{"formula": "GeSi2", "sg": "P3m1, No. 156", "xc": "WC", "volume [A^3/atom]": 21}
{"formula": "cubic potassium tantalum oxide", "observed": "electronic permittivity 4.3 (single crystal, infrared reflectivity), refractive index 2.2256 (single crystal, at 633 nm, refractive index at 1539 nm)", "xc": "r²SCAN+D3(BJ)", "mean high-frequency relative permittivity": 4.900, "direction-averaged n(0)": 2.214, "birefringence Δn (ne − no)": 0.000}
{"formula": "PtPd5", "sg": "P-6m2", "xc": "PBEsol", "density of electronic states g(E) within roughly 0.2 eV on either side of the Fermi level [states/eV per atom]": 2.244, "polycrystalline shear modulus in the Voigt-Reuss-Hill approximation [GPa]": 49.98, "Young's modulus (Voigt–Reuss–Hill average) [GPa]": 139.2, "c11 [GPa]": 308.8, "c12 [GPa]": 196.8, "c13 [GPa]": 155.3}
{"formula": "ZrAgCu", "sg": "I4mm, No. 107", "xc": "r2SCAN", "volume [A^3/atom]": 17}